DFT results

Within SevenNet-0 (machine-learned potential), HfMo3N4 in P-3m1 (-4.5% biaxial strain in the (0001) plane) is found to have an E_strain of 79.79 meV atom⁻¹ and an average of the two in-plane principal stresses (tension taken as positive) of -32.12 GPa.

Within GGA-PBEsol, wurtzite AlN in P63mc (+1.5% biaxial strain in the (0001) plane) is found to have a V/N of 10.7 Å3/atom. As measured, unstrained AlN (P63mc) has a volume of 10.43 Å³/atom (diffraction).